Within HSE, B4N2PAs (#156) (at a pressure of 3 GPa) (remark: without LO-TO splitting) is found to have a highest Γ-point phonon frequency of 1075 cm-1.
Within HSE06+D3(BJ), CdI2-type hafnium disulfide (+1.5% (0001) biaxial strain, out-of-plane dimension fixed) is found to have a computed E_gap of 1.95 eV. In the lab, unstrained HfS2 (P-3m1) shows a band gap of 1.96 eV.
AgIn2AsTe2 (#119) was studied in GGA-PBEsol, where its lowest optical phonon frequency at Γ (imaginary shown as negative) equals 29.71 cm-1.
Sc2AgIn (P4/mmm) (at 1 GPa) was studied in HSE03, where its computed E_gap equals 0.00 eV.
Mg2ZnPb3Se3Te3 (#157) was studied in r²SCAN, where its mean atomic volume equals 31.1 Å³/atom.
Within PBEsol+SOC, VCo (#221) is found to have a density of states within about 0.2 eV of the Fermi energy of 1.096 states/eV per atom, a maximum local spin moment of 1.178 Bohr magnetons and a magnitude of the largest atomic orbital magnetic moment of 0.037 Bohr magnetons.
Pb4S3Se (#160) was studied in GGA-PBEsol, where its electron band mass equals 0.60 mₑ.
BaTa2F6 (#162) was studied in optPBE-vdW, where its mean atomic volume equals 15.4 Å³/atom.
Cd2HgZnSe3S (#25) was studied in PET-MAD-S 1.6 (machine-learned potential), where its lowest optical phonon frequency at Γ (imaginary shown as negative) equals 24.28 cm-1.
Ti4Ta4SiGe3 (#38) (+2.4% equibiaxial strain in (100)) was studied in GGA-PBEsol, where its density of states within about 0.4 eV of the Fermi energy equals 0.629 states/eV per atom, its E(ε) − E(0) equals 21.69 meV per atom and its average in-plane normal stress (+ tensile, − compressive) equals 8.334 GPa.
Within GGA-PBEsol, MgTe (R3m) is found to have a computed lowest direct band-gap energy E_dir of 2.369 eV. When MgTe (F-43m) is measured, the band gap is 3.5 eV (quoted in the Experimental column of Table 1).
Within GGA-PBEsol, Cs2PoI6 (#87) (+3% equibiaxial strain in (001)) is found to have a mean high-frequency relative permittivity of 5.337, a static refractive index n(0) averaged over directions of 2.310 and an optical anisotropy Δn (n_e − n_o) of 0.026.